compound; space group; system; method; remark; calculated band gap [eV]; observed
Mg₂Zn₂STe₃; Cm; -; PBE0@PBE; -; 2.65; -
Hf₂S₃Se; Cm; sheet, 2-layer stack; PBE0@PBE; -; 2.45; -
(001)-oriented LiAlO₂ surface; P4₁2₁2; 14.1 Å thick; PBE; -; 3.94; -
Pb4HfTiSn2O12; I4mm; -; PBE; -; 2.27; -
(100)-oriented HFeSe₂ surface; Pnma; 6.0 Å thick; PBE; doubtful; 0.00; -
MoAsF; R3m; sheet, 3 layers; HSE03; -; 0.82; -
CdZnCl₂Br₂; Cm; sheet, 1-layer slab; PBE0@PBE; -; 5.54; -
(0001)-oriented trigonal Te surface; P3₂21; 21.9 Å thick; HSE06; -; 0.00; bulk Te (P3221): band gap = 0.33 eV
α-GeSe; Pnma; sheet, 4-layer stack; rev-vdW-DF2; -; 0.84; GeSe (Pnma): band gap = 1.26 eV (nanostructure, 4 layers, diffuse reflectance)
InGaSe₂; P-3m1; sheet, 2-layer stack; PBEsol+D3(BJ); -; 1.02; -
AlSb; F-43m; -; SCAN; -; 1.39; band gap = 1.68 eV (27 K)
Ge3N4; I-43d; -; HSE06@PBE; -; 3.34; -
BaMn₂P₂; I4/mmm; -; r2SCAN; -; 0.00; -
Ti3AlN4; P3m1; (11-20) surface, 4.8 Å film; r2SCAN; -; 0.00; -
MgZnTe2; P3m1; (11-20) surface, 4.5 Å film; PBE; -; 2.75; -
(11-20)-oriented PbSnSb₂ surface; P-6m2; 10.3 Å thick; LDA; -; 0.00; -
In2O3; Pbcn; -; PBEsol; -; 0.89; In2O3 (Ia-3): band gap = 2.72 eV (single crystal, indirect, optical absorption)
Ge₄H; -; sheet, outermost H replaced by Br; HSE06; -; 0.67; -
(001)-oriented rutile-type ZnF₂ surface; -; 7.9 Å thick; PBE; -; 3.49; bulk ZnF2 (P42/mnm): band gap = 7.0 eV
(010)-oriented Sc₂Se₃ surface; Pnma; 7.6 Å thick; HSE06; -; 2.50; bulk Sc2Se3 (Fddd): band gap = 2.13 eV
NaLiSiH6; F-43m; -; rSCAN; -; 2.08; -
(11-20)-oriented BaMgC₂O₆ surface; R-3m; 5.0 Å thick; PBE0@PBE; -; 6.52; -
Cd₂MgZnTe₄; P-42m; -; PBE+rVV10L; -; 1.19; -
Ga2AlP3; Imm2; (100) surface, 3.9 Å film; LDA; -; 1.89; -
rhombohedral LiNbO₃; R3c; -; PBEsol; -; 3.47; band gap = 4.0 eV (trigonal)
(101)-oriented gamma-SnF₂ surface; P4₁2₁2; 8.6 Å thick; HSE06; -; 4.39; -
GeSiO₄; P2₁/c; -; PBE+D3(BJ); -; 2.85; -
(11-20)-oriented CdZnSSe surface; P3m1; 4.0 Å thick; PBEsol; -; 2.55; Cd0.5Zn0.5S0.5Se0.5 (wurtzite, P63mc): band gap = 2.45 eV (film, 300 K, optical transmission)
delta-GaSe; P6₃mc; -; HSE06@PBE; -; 1.54; GaSe (P63mc): band gap = 3.5 eV (film, 1 layer, 77 K, scanning tunnelling spectroscopy)
InGaO3; R-3; (0001) surface, 18.8 Å film; HSE06@PBE; -; 3.31; bulk InGaO3 (β-Ga2O3 type, C2/m): band gap = 3.3 eV (approximate)
Sb₂Te₃; Pnma; sheet, 1-layer slab; PBE0@PBE; -; 1.84; Sb2Te3 (phase not stated): band gap = 0.3 eV (approximate value, p-type)
Hf2GeSiO8; C2/m; -; GW (G0W0@PBE); -; 3.43; -